formula	symmetry	system	method	remark	result	measured
L12 Pd3V	-	+2.25% axial strain in the [111] direction	WC	not the ground state	DOS within ~0.2 eV of EF 1.219 states/eV per atom; mean Fermi speed 2.140 10⁵ m/s; spin polarization near the Fermi level 87.47 %; largest local magnetic moment (spin contribution) 1.325 μ_B	-
Ba4NaB3N6	Im-3m	-	SG4	-	volume 17 A^3/atom	volume = 17.72 Å³/atom (diffraction)
BiSb3O6	Pc	-	r2SCAN meta-GGA	-	volume 17 A^3/atom	-
AlSiCN	P3m1	-	sX-LDA	-	computed Eg 4.1 eV	-
PtPdNb	Imm2	keeping the NbCoPd lattice	r2SCAN meta-GGA	doubtful: differences from other cells or methods may come from unequal k-meshes, smearings or other settings; without LO-TO splitting	highest Γ-point phonon frequency 225 cm-1	-
SnGe4SiN8	R3m	-	r2SCAN meta-GGA	doubtful: two programs disagree under PBEsol	formation energy from the elements -0.1 eV/atom	-
Zn2Mg2S3Te	Cmmm	-	r2SCAN meta-GGA	-	frequency of the lowest Γ-point optical mode (negative values denote imaginary frequencies) -119.9 cm-1	-
KAuCl2	R-3m	-	PBEsol+D3(BJ)	doubtful: it relaxed to a cell whose proportions differ from the given one's by over 8%	formation energy from the elements -1.0 eV/atom	-
TaCs3O2S2	Imm2	under 2 GPa	HSE06 hybrid DFT	-	computed Eg 4.4 eV	-
Cu3PdPt2	P4/mmm	-	r2SCAN meta-GGA	-	DOS within ~0.2 eV of EF 0.832 states/eV per atom; ħω_p (directional average) 6.621 eV; basal-plane Drude plasma energy ħω_p 6.892 eV; bare c-axis plasma frequency ωp,c 6.042 eV; directionally averaged resistivity–mean free path product 7.962 10⁻¹⁶ Ω m²; basal-plane resistivity scaling figure of merit (ρ0λ) 6.961 10⁻¹⁶ Ω m²	-
Zn3MgTe4	P3m1	-	DFT (PBEsol)	-	frequency of the lowest Γ-point optical mode (negative values denote imaginary frequencies) 29.15 cm-1; average lattice thermal conductivity at 300 K 9.520 W/m-K; lattice thermal conductivity perpendicular to the c axis at 300 K 10.44 W/m-K; average lattice thermal conductivity of the isotopically pure crystal at 300 K 9.793 W/m-K	-
TiHfN2O	I4mm	-	HSE12	-	computed Eg 2.5 eV	-
Ni4SiAs3	P-6m2	-	PET-OMat-S (machine-learned potential)	-	c44 68.07 GPa; Hill-averaged Poisson ratio 0.359; longitudinal sound speed in the polycrystalline material 5.258 km/s; transverse sound velocity vt of the polycrystalline aggregate 2.465 km/s; elastic Debye temperature θD 343.1 K	-
InSc2YN4	Pmm2	-	SevenNet-0 (machine-learned potential)	-	volume 13 A^3/atom	-
Tl2MgSe4	R-3m	keeping the MgIn2Se4 lattice	HSE06+D3(BJ)	-	computed smallest direct gap 0.737 eV	-
GaCuW2	Pmmm	-	r2SCAN meta-GGA	without LO-TO splitting	highest Γ-point phonon frequency 242 cm-1	-